DFT results

- ZrRhSb [F4̄3m, No. 216]: r2SCAN lattice constant a 6.298 Å, density 8.398 g/cm³, mean distance to the nearest neighbour 2.727 Å, shortest distance from Rh to its first shell of neighbours 2.727 Å, longest distance from Rh to its first shell of neighbours 2.727 Å; vs measured: a = 6.261 Å
- GePbCSn [Cc], at 5 GPa: r2SCAN lattice constant a 7.971 Å, lattice constant b 7.971 Å, lattice constant c 6.797 Å, density 7.876 g/cm³, mean distance to the nearest neighbour 2.312 Å, mean distance from the Pb site to its 2 nearest neighbours 2.304 Å
- molybdenum diphosphide [C2/m, No. 12], (001) biaxial strain, ε = +1.5%: r2SCAN lattice constant a 8.605 Å, lattice constant b 3.217 Å, lattice constant c 7.453 Å, density 5.850 g/cm³, mean distance to the nearest neighbour 2.407 Å, shortest distance from P to its first shell of neighbours 2.217 Å; vs measured: MoP2 (C2/m): c = 7.472 Å (X-ray diffraction, on the paper's own axes)
- W₂Mo₂Si₇Ge [I4mm, No. 107], under 3 GPa pressure: r2SCAN lattice constant a 4.534 Å, lattice constant c 15.66 Å, density 8.551 g/cm³, mean distance to the nearest neighbour 2.583 Å, shortest distance from Ge to its first shell of neighbours 2.605 Å, longest distance from Ge to its first shell of neighbours 2.650 Å
- Sr₂HfPtO₆ [C2/m, No. 12], (001) biaxial strain, ε = -1.5%: r2SCAN lattice constant a 9.674 Å, lattice constant b 5.574 Å, lattice constant c 5.759 Å, density 8.394 g/cm³, mean distance to the nearest neighbour 2.110 Å, shortest distance from Pt to its first shell of neighbours 1.997 Å
- SnTe3 [P4/mmm]: r2SCAN lattice constant a 4.477 Å, lattice constant c 6.456 Å, density 6.436 g/cm³, mean distance to the nearest neighbour 3.166 Å
- InGa₂BAs₄ [R3m, No. 160], (0001) biaxial strain, ε = -1.6%: r2SCAN lattice constant a 3.877 Å, lattice constant c 39.35 Å, density 5.492 g/cm³, mean distance to the nearest neighbour 2.324 Å, shortest distance from In to its first shell of neighbours 2.526 Å, longest distance from In to its first shell of neighbours 2.606 Å
- NaLiCdO2 [C2/m], +2.25% biaxial strain in the (001) plane: HSE06 lattice constant a 11.83 Å, lattice constant b 3.470 Å, lattice constant c 6.638 Å, density 4.314 g/cm³, mean distance to the nearest neighbour 2.060 Å, shortest distance from Cd to its first shell of neighbours 2.128 Å
- Au2CdSiSe2Te2 [C2]: PBEsol lattice constant a 12.55 Å, lattice constant b 5.999 Å, lattice constant c 6.257 Å, density 7.554 g/cm³, mean distance to the nearest neighbour 2.491 Å, β of the conventional cell 117.8 °
- Al4AsSb3 [Pmm2]: HSE06 lattice constant a 4.278 Å, lattice constant b 8.563 Å, lattice constant c 6.034 Å, density 4.118 g/cm³, mean distance to the nearest neighbour 2.573 Å
- Cd₂SeTe [P4̄m2, No. 115], -0.75% uniaxial strain parallel to [001]: r2SCAN lattice constant a 4.511 Å, lattice constant c 6.279 Å, density 5.607 g/cm³, mean distance to the nearest neighbour 2.717 Å, shortest distance from Te to its first shell of neighbours 2.813 Å, longest distance from Te to its first shell of neighbours 2.813 Å
- HfTi₂N₂ [Immm, No. 71]: r2SCAN lattice constant a 3.117 Å, lattice constant b 4.108 Å, lattice constant c 9.606 Å, density 8.159 g/cm³, mean distance to the nearest neighbour 2.098 Å, shortest distance from Ti to its first shell of neighbours 2.067 Å
- zinc-blende SiGe: r2SCAN lattice constant a 5.544 Å, density 3.927 g/cm³, mean distance to the nearest neighbour 2.400 Å, shortest distance from Si to its first shell of neighbours 2.400 Å, longest distance from Si to its first shell of neighbours 2.400 Å
- W₂SO₅ [P4mm, No. 99], (110) biaxial strain, ε = +1%: HSE06 lattice constant a 5.193 Å, density 5.090 g/cm³, mean distance to the nearest neighbour 1.865 Å, longest distance from W to its first shell of neighbours 2.102 Å, strain normal to the (110) plane 0.097 %
- BaTaNO₂ [P4mm, No. 99]: HSE06 lattice constant a 4.046 Å, lattice constant c 4.332 Å, density 8.531 g/cm³, mean distance to the nearest neighbour 2.117 Å
- Na₂Pb₂S₃ [C2/m, No. 12]: r2SCAN lattice constant a 14.04 Å, lattice constant b 4.306 Å, lattice constant c 7.093 Å, density 4.596 g/cm³, mean distance to the nearest neighbour 2.683 Å, β of the conventional cell 110.2 °